| Formula | Symmetry | System | Theory | Remark | Result | expt. |
|---|---|---|---|---|---|---|
| CdZnO2 | P3m1 | (11-20) surface, 10.1 Å film | DFT-LDA | doubtful: it includes the strain energy of another functional's geometry | surface energy 1.05 J/m2 | - |
| HfTaNbC$_3$ | P3m1, no. 156 | neutral antisite hafnium on the niobium sublattice, 24-atom cell, chemical potentials of the pure elements | PET-OMat-S (machine-learned potential) | - | formation energy -1.00 eV | - |
| Al2B3N5 | C2 | neutral N vacancy (site 1 of 3), 30-atom cell | DFT (PBEsol) | - | calculated widest gap near the Fermi level 1.824 eV; calculated gap between filled and empty levels 0.150 eV | - |
| CaHBr (calcium hydride bromide) | P4/nmm, no. 129 | atomically thin sheet, layer count 1 | PBE+D3(BJ) | - | cleavage energy 0.32 J/m2 | - |
| Ni$_3$Fe | - | (111) slab, approximately 8 Å thick, with Pd on the outermost Ni sites | revPBE | doubtful | spin polarisation near the Fermi level -48.13 % | - |
| TaWN2 | Cm | - | PET-OMat-S (machine-learned potential) | - | volume 12.5 Å³/atom | - |
| ordered In$_{0.75}$Ga$_{0.25}$Te$_{0.5}$Se$_{0.5}$ | P3m1, no. 156 | bismuth dopant on a tellurium site (site 1 of 2), substituted fraction x = 1/8 | HSE06 hybrid DFT | - | calculated gap between filled and empty levels 0.000 eV | - |
| Fe3Ni2 | - | (110) film, about 8 Å thick ({321} on the underlying cubic axes), with Ru for the outermost Fe | DFT (PBEsol) | - | work function 4.80 eV | - |
| cryolite-type Na$_3$ScCl$_6$(0 1 0) | - | t$_{film}$ = 7.2 Å | MACE-MPA-0 (machine-learned potential) | - | surface energy 0.25 J/m2 | - |
| pyrite-type palladium diarsenide(0 0 1) | - | t$_{film}$ = 9.1 Å | r2SCAN meta-GGA | - | work function 5.03 eV | - |
| yttrium hypocarbide electride(11$\bar{2}$0) | R$\bar{3}$m, no. 166 | t$_{film}$ = 8.9 Å | DFT (PBEsol) | - | work function 2.76 eV | Y2C (R-3m): work function = 2.9 eV (polycrystal, photoelectron spectroscopy) |
| 2H-aluminum monophosphide(10$\bar{1}$0) | - | t$_{film}$ = 16.7 Å | r²SCAN+D3(BJ) | - | electron affinity 3.74 eV | - |